How well do first-principles methods describe YPt3B (P4mm)?

### Bulk modulus
| source | value | notes |
|---|---|---|
| expt. | 185 GPa | synchrotron powder XRD in a diamond anvil cell with He |
| PET-OMAD-S (machine-learned potential) | 189.9 GPa | calculated |
| DFT-PBEsol | 203.2 GPa | calculated |
| DFT-r2SCAN | 195 GPa | calculated |